Simulation summary

When PdPtSbNa in P3m1 (keeping the PdPtSbBi lattice) is calculated with PBEsol, the near-Fermi-level density of states (DOS, window half-width ≈ 0.2 eV) is 0.558 states/eV per atom and the average Fermi velocity is 4.784 10⁵ m/s.
When TiCrC₂ in R3̄m (-1.5% isotropic strain within the (112̄0) plane) is calculated with AM05, the near-Fermi-level density of states (DOS, window half-width ≈ 0.2 eV) is 0.478 states/eV per atom and the average Fermi velocity is 2.959 10⁵ m/s.
When AsSbSTe₂ in R3m is calculated with PET-MAD-S 1.6+D3(BJ) (machine-learned potential), the lowest zone-centre optic mode frequency (negative when imaginary) is 26.88 cm^-1.
When GeBi₃SbSe₇ in P3m1 is calculated with rVV10, the cell volume per atom is 28.5 Å3/atom.
When Cs₂Te₃ in Cmc2₁ is calculated with r2SCAN, the cell volume per atom is 47.1 Å3/atom.
When TiO₂ in P6₂22 is calculated with r2SCAN, the cell volume per atom is 19.7 Å3/atom. As measured, TiO2 (P42/mnm) has a volume of 10.39 Å³/atom (diffraction).
We ran MS2 on chalcopyrite MgSiN2 in I-42d and found that its computed VBM–CBM gap is 3.79 eV. As measured, MgSiN2 (wurtzite-type superstructure, orthorhombic, Pna21) has a band gap of 5.6 eV (powder, X-ray absorption and emission spectroscopy).
When Ga4Al2P3Sb3 in Pm is calculated with PBEsol (remark: without LO-TO splitting), the ω_max(Γ) is 401 cm^-1.
When Si₃C₂Ge in P3m1 is calculated with TPSS (remark: doubtful: it includes the strain energy of another functional's geometry), the ΔEf is 0.05 eV per atom.
When calcite-type BaCO₃ is calculated with PBEsol+D3, the cell volume per atom is 16.4 Å3/atom. In the lab, BaCO3 (Pnma) shows a volume of 15.19 Å³/atom (diffraction).
We ran SevenNet-l3i5+D3(BJ) (machine-learned potential) on ZnSiO₃ in Imm2 (ε_[100] = -1.2%, uniaxial) and found that its cell volume per atom is 8.8 Å3/atom. Measurements on unstrained ZnSiO3 (C2/c) find a volume of 11.05 Å³/atom (diffraction).
When KI in Fm3̄m is calculated with PBE, the average electron effective mass is 0.34 mₑ. In the lab, it shows an electron mass of 0.536 m_e (polaron mass, low temperature, cyclotron resonance).
When Fe₃ZnSi₆ in R3̄m is calculated with PBE, the maximum site-projected spin moment is 0.150 μ_B.
We ran PBEsol on CdZnSe₂ in P3m1 ([11̄00]–[0001] shear strain: +4.5%) (remark: doubtful: the differences between the cells may be largely numerical noise or rounding) and found that its average electron effective mass is 0.07 mₑ.
We ran PBE on Ba₃HfSn₂O₉ in P4/mmm and found that its computed minimum vertical band gap is 1.557 eV.
When AgAuSe in Cmme is calculated with rev-vdW-DF2, the average electron effective mass is 0.52 mₑ.
We ran PBE+D3 on ZnSe in P6₂22 and found that its cell volume per atom is 21.1 Å3/atom. In experiments on ZnSe (F-43m), the volume is 22.76 Å³/atom (diffraction).
When Ta₃VW₂N₆ in Pmm2 (+3% isotropic strain within the (001) plane) is calculated with PET-OMAD-S (machine-learned potential), the cell volume per atom is 10.6 Å3/atom.
We ran r2SCAN on In₂GaPAs₂ in P3m1 (ε_[0001] = +3%, uniaxial) and found that its cell volume per atom is 26.1 Å3/atom.
We ran PBE on Li₂TiMoO₆ in R3 (+3% biaxial strain in (112̄0), no Poisson relaxation) and found that its reciprocal of the direction-averaged inverse hole effective mass is 2.357 mₑ, its ΔE vs. the undeformed cell is 11.72 meV atom⁻¹ and its mean in-plane stress σ∥ (positive = tensile) is 5.650 GPa.
We ran revPBE on Fe₃PtNi₂ in C2/m (+1% isotropic strain within the (001) plane) and found that its near-Fermi-level density of states (DOS, window half-width ≈ 0.2 eV) is 0.617 states/eV per atom, its spin polarization P close to the Fermi level is -50.27 % and its maximum site-projected spin moment is 2.841 μ_B.
We ran rev-vdW-DF2 on NbWSe₂Te₂ in P3m1 (+3% isotropic strain within the (0001) plane) and found that its unit-cell parameter a is 3.588 Å, its lattice constant c is 13.34 Å, its D_calc is 7.706 g/cm³, its avg. NN distance rNN is 2.664 Å, its shortest W nearest-neighbour distance is 2.597 Å and its maximum distance from W to its first-shell neighbors is 2.757 Å.
When Ti₅CN₄ in I4/m is calculated with r2SCAN, the cell volume per atom is 9.6 Å3/atom.
We ran PBEsol on Sr3TiRuO7 in I4mm (-4.5% biaxial strain in the (110) plane) and found that its near-Fermi-level density of states (DOS, window half-width ≈ 0.4 eV) is 0.291 states/eV per atom, its spin polarization P close to the Fermi level is 1.05 %, its ΔE vs. the undeformed cell is 52.84 meV atom⁻¹ and its mean in-plane stress σ∥ (positive = tensile) is -15.81 GPa.